Calculated properties

Compound, Space group, Theory, Volume [A^3/atom], experiment
YTaO₄, "P2₁, #4", PBEsol, 12, YTaO4 (P2/c): volume 12.22 Å³/atom (diffraction)
Mg₅AlZn₂, "Amm2, #38", r2SCAN, 19, -
rock-salt ScN, Fm-3m, PBE, 12, volume 11.39 Å³/atom (diffraction)
Sc2InN3, C2/m, LDA, 11, -